SevenNet-l3i5 (machine-learned potential) run on hexagonal Na3Sb (P63/mmc) finished: V/N = 29.9 Å^3/atom; vs experimental value: volume = 29.48 Å³/atom (diffraction)
LDA run on In2S3, sheet finished: theoretical bandgap energy = 1.63 eV
SevenNet-0 (machine-learned potential) run on cubic Ge5SiN8 (F-43m) finished: V/N = 9.9 Å^3/atom
MACE-MPA-0 (machine-learned potential) run on monoclinic SnSiO4 (Cc) finished: bulk elastic modulus = 23 GPa
r2SCAN run on diamond-cubic Ge (Fd-3m) finished: theoretical bandgap energy = 0.37 eV
r2SCAN+rVV10 run on TaNbN2 (Pmmn), at 5 GPa finished: mean density of states in a window of roughly ±0.2 eV centred on E_F = 0.392 states/eV per atom
r2SCAN run on tetragonal CrNbO4 (chromium niobate) (I-4m2), +3% biaxial strain in the (001) plane finished: net magnetic moment μ = 0.50 μB/atom
MS2 run on SnSiGe2O8 (P-1), +1% biaxial strain in the (001) plane, other dimensions held finished: electron effective mass = 0.24 m_e
PBE run on orthorhombic MoNbO4 (Cmmm), at 4 GPa finished: length of lattice vector a = 6.991 Å, unit-cell edge length b = 6.956 Å, unit-cell parameter c = 2.813 Å, ρ = 6.139 g cm⁻³, mean nearest-neighbor separation = 1.997 Å, mean bond length between the Mo site and its 6 nearest neighbours = 2.020 Å
PBEsol run on CuAl2-type Zr2Ni, -1.5% biaxial strain in the (100) plane finished: theoretical bandgap energy = 0.00 eV; vs experimental value: unstrained Zr2Ni (I4/mcm): band gap = 0 eV (a metal, no gap)
PBE run on rhombohedral YScN2 (R-3m) finished: V/N = 13.2 Å^3/atom
PBEsol run on LiLaTe2O8 (I-4) finished: enthalpy of formation = -1.69 eV per atom
PBE run on cubic NiPt (Pm-3m) finished: V/N = 13.3 Å^3/atom
MACE-MPA-0+D3(BJ) (machine-learned potential) run on NbOI2 (C2), -3% uniaxial strain along [001] finished: strain energy E_s = 5.565 meV per atom, uniaxial stress (tension positive) = -2.170 GPa
LDA run on HfSSe, ultrathin sheet, +1% biaxial strain in its plane (remark: doubtful) finished: electron affinity = 5.20 eV
PBE run on ScSbSeSTe, ultrathin sheet, -1% biaxial strain in its plane finished: hole effective mass m_h* harmonically averaged over directions = 0.221 m_e, strain energy E_s = 1.810 meV per atom, average in-plane stress (tensile positive) = -0.987 N/m